First-principles data

Task: estimate the an estimate of Ce³⁺'s light (PBEsol ΔSCF and a learned potential's force constants, scaled to measurement) result for KLiGdF5 (P21/c).
Answer: estimated Ce³⁺ 5d→4f emission energy 3.90 eV

Q: What does the study of adsorption in BEEF-vdW (on RPBE's structures) give for a (010)-oriented surface of Nb4O5 (Cmmm) (slab: large)?
A: The BEEF-vdW ensemble uncertainty in the H adsorption energy is 0.18 eV.

Q: What does r²SCAN give for GaRh2W7 (P4/mmm)?
A: The bulk modulus B0 is 290 GPa.

Task: estimate the r²SCAN result for Mo3Al3TlO11 (P63mc).
Answer: formation energy per atom -2.49 eV atom⁻¹

Task: estimate the RPBE result for the (111) surface of Mg3Pd20Si6 (Fm-3m).
Answer: RPBE-calculated hydrogen adsorption energy ΔE_H* -0.16 eV

Task: estimate the r2SCAN+rVV10 with independent particles and G0W0's gap, at 589 nm result for CdAs2O6 (P-31m) (gap: G0W0, wavelength: 589, thickness: 500).
Answer: index of refraction at λ = 589 nm (if hν is below the direct bandgap) 1.88 and optical birefringence at λ = 589 nm (provided ħω is below the direct bandgap) 0.049

Task: estimate the r²SCAN result for SrTa2N2 (R-3m).
Answer: shear modulus μ 139 GPa and elastic modulus 341 GPa

Task: estimate the r2SCAN+rVV10 result for a (130)-oriented surface of TiZnN2 (Cc) (remark: may be polar).
Answer: γ_surf 1.99 J m-2